PuGe2 (P6/mmm) / rMS-RPBEl (remark: not the ground state) / net moment 1.86 μB/atom
NiAsO2 (P1), AFM stacking of FM (110) layers / r2SCAN / net moment 0.00 μB/atom
NaCoRhF6 (P312) / HSE06 / net moment 0.33 μB/atom
NaGdSe2 (R-3m) / PBEsol / net moment 1.75 μB/atom
LaMn2GeSi (I4mm), (001) biaxial strain, ε = +0.5% / PBEsol / net moment 0.71 μB/atom
Ti5Cr3C2N2 (C2), in the Ti5Mo3C2N2 lattice / HSE06 (remark: doubtful) / net moment 0.35 μB/atom
Rh6FeCuGa8 (I4/mmm) / PBEsol / net moment 0.09 μB/atom
Sc4FeCo3 (P4/mmm) / r2SCAN / net moment 0.28 μB/atom
Na2OsCl6 (R-3), (0001) biaxial strain, ε∥ = -1.5%, ε⊥ = 0 / HSE06 / net moment 0.22 μB/atom
BaMnAs2 (I4/mmm), at 1.5 GPa / PBEsol / net moment 0.00 μB/atom
Ni3Co (P63/mmc), (0001) biaxial strain, ε = -2.4% / PBEsol / net moment 0.89 μB/atom; vs expt.: unstrained Ni3Co (alloy, Fm-3m): saturation moment per atom = 0.9625 μB (magnetic induction)
CrAu4 (I4/m), spiral order, spins rotating in 120° steps / LDA / net moment 0.00 μB/atom
Ba2PtCoSb2 (P-6m2) / r2SCAN / net moment 0.38 μB/atom
VAg5 (P2/m), under an applied pressure of 3 GPa / r2SCAN / net moment 0.00 μB/atom
Mn4NiAl5 (P4/mmm), +2% biaxial strain in the (100) plane / r2SCAN / net moment 1.11 μB/atom; vs expt.: unstrained Ni0.2Mn0.8Al (alloy, Pm-3m): saturation moment per atom = 0.62 μB (4 K, vibrating sample magnetometry)
PrLi2In (Fm-3m) / PBEsol+SOC / net moment 0.54 μB/atom
Mg2MnSe3 (Imm2), spiral order, spins rotating in 120° steps / HSE06 / net moment 0.00 μB/atom
FeNi2 (P-3m1) / PBEsol / net moment 1.23 μB/atom; vs expt.: FeNi2 (alloy, Fm-3m): saturation moment per atom = 1.444 μB (2 K, SQUID)
Ce2CN2O2 (P-3m1), in the Sm2CN2O2 lattice / LDA+U / net moment 0.28 μB/atom
LaMnGe (Pmmn), parallel spin alignment / AM05 / net moment 0.61 μB/atom
Co2FeNi3 (P4/mmm) / PBEsol+SOC / net moment 1.29 μB/atom
K2MnS2 (Ibam), +1.5% uniaxial strain along [100], other dimensions held / LAK / net moment 1.00 μB/atom
Cu6SiO8 (F-43m) / PBEsol / net moment 0.30 μB/atom
VPt2Se3Te3 (P3m1) / LDA / net moment 0.17 μB/atom